Simulation summary

- MnReB (#62): PBE energy of formation -0.28 eV/atom
- Zn₂Mn₃ (#63): r²SCAN volume 14.3 Å³/atom
- FeMn₂OF₅ (#113): a study of an altermagnet's splitting in HSE06 (with r2SCAN+U's k-mesh correction) (remark: from a coarse k-mesh) mean altermagnetic splitting in HSE06 0.140 eV
- RaOs2O6 (P-1): r²SCAN net moment 0.00 μB/atom
- BeCoLuSi (#36): r²SCAN bulk modulus 116 GPa
- antimony selenide iodide (SbSeI) (#62): r²SCAN energy of formation -0.35 eV/atom; vs measured: formation enthalpy -77.31 kJ/mol (powder, 298 K, electromotive force)
- ordered In₀.₅Al₁.₅Te₃ (#1): r²SCAN energy of formation -0.52 eV/atom
- Sn₄Mn₆ZrGe₂ (#191): r²SCAN energy of formation -0.10 eV/atom
- CoZnO₂ (#156): r2SCAN+rVV10 largest atomic moment 2.35 μB, magnetisation 0.00 T, lead of parallel spins over the best other order -71 meV per magnetic atom
- RhTeBr (#156): r2SCAN+rVV10 energy of formation -0.53 eV/atom
- inverse spinel Mg2TiO4 (Imma): r2SCAN+rVV10 volume 10.6 Å³/atom
- Mn₃F₈ (#12): r2SCAN+rVV10 energy of formation -2.78 eV/atom
- La5Ni24Rh2Ir6 (P6/mmm): r²SCAN density 10.95 g/cm³, energy above competing phases 34 meV/atom, cohesive energy 5.26 eV/atom, states at Fermi level 0.98 per eV per atom
- CaLiN (#189): r²SCAN bulk modulus 87 GPa
- BiK₂Cs (#225): r²SCAN volume 42.4 Å³/atom
- Al₂PtEu (#63): r²SCAN density 7.91 g/cm³, cohesive energy 4.70 eV/atom, states at Fermi level 0.68 per eV per atom
- KBaLaTiO5 (P4/nmm): r²SCAN volume 15.8 Å³/atom
- Mn₃Tl₂F₁₂ (#166): r2SCAN+U energy of formation -2.55 eV/atom
- CoWGe (#62): r²SCAN bulk modulus 230 GPa
- BiIn₅Sb₄ (#82): r2SCAN+rVV10 volume 35.3 Å³/atom
- thallium indium selenide (TlInSe₂) (#119), spin polarization neglected: r2SCAN+rVV10 volume 28.7 Å³/atom; vs measured: TlInSe2 (I4/mcm): volume 27.90 Å³/atom (diffraction)
- ScNa₃Cl₆ (#131): HSE06 computed least direct gap 5.33 eV
- LiSbF6 (P-31c): PBE computed least direct gap 4.86 eV
- MoCeO₃ (#62): r2SCAN+U computed least direct gap 1.72 eV
- Al₆Fe₃Nb (#25): r²SCAN volume 13.3 Å³/atom
- GaNiNd (#189): PBE energy of formation -0.54 eV/atom
- lithium aluminium oxide (LiAlO₂) (#10): r²SCAN bulk modulus 175 GPa
- CuBC4N4 (P-43m): r2SCAN+rVV10 density 1.91 g/cm³, energy above competing phases 516 meV/atom, cohesive energy 5.82 eV/atom; vs measured: density 1.94 g/cm³ (experimental density, not X-ray)
- L-SbOF (Pnma): HSE06 computed band gap 4.27 eV
- RbCoBr3 (R-3c): r2SCAN+rVV10 net moment 0.00 μB/atom
- Mn₂NiNaO₆ (#63): r²SCAN density 4.02 g/cm³, cohesive energy 4.74 eV/atom
- YRb₃Cl₆ (#148): r2SCAN0 energy of formation -2.49 eV/atom